Formula, Theory, E_g^dir (evGW₀) [eV], lab value
rhombohedral YOF, evGW0 from PBE, 7.73, band gap 7.2 eV (powder)